DFT results

PBE+U gives F12 K4 Mn3 Zn1 [Im-3m, #229] a volume per atom of 15.1 Å3/atom. DFT-PBEsol predicts that MgSn2O5 [Cmcm] (at 5 GPa) has a volume per atom of 12.7 Å3/atom. PET-MAD-S 1.6 (machine-learned potential) gives Al3 N7 Sc3 Y1 [R3m, #160] a volume per atom of 10.4 Å3/atom. vdW-DF predicts that Cu2 O7 V2 [C2/m, #12] (remark: doubtful: it relaxed to a cell whose proportions differ from the given one's by over 8%) has a volume per atom of 14.1 Å3/atom. Measurements on Cu2 O7 V2 (Fdd2) find a volume of 12.67 Å³/atom (diffraction). CHGNet 0.3.0 (machine-learned potential) gives cubic perovskite LaFeO3 (at 2 GPa) a volume per atom of 12.2 Å3/atom. As measured, LaFeO3 (Pnma) at ambient pressure has a volume of 12.11 Å³/atom (diffraction). SevenNet-0 (machine-learned potential) predicts that Ba2 Bi1 O6 Sb1 [Fm-3m, #225] (+1% uniaxial strain along [111]) has a volume per atom of 16.4 Å3/atom. In experiments on unstrained Ba2 Bi1 O6 Sb1 (Fm-3m), the volume is 15.79 Å³/atom (diffraction). SevenNet-l3i5 (machine-learned potential) gives MgCoO2 [R-3m] (at 6 GPa) a volume per atom of 9.3 Å3/atom. DFT-r2SCAN predicts that Mg1 O3 Zn2 [P3m1, #156] (+1.5% biaxial strain in the (0001) plane) has a volume per atom of 12.0 Å3/atom.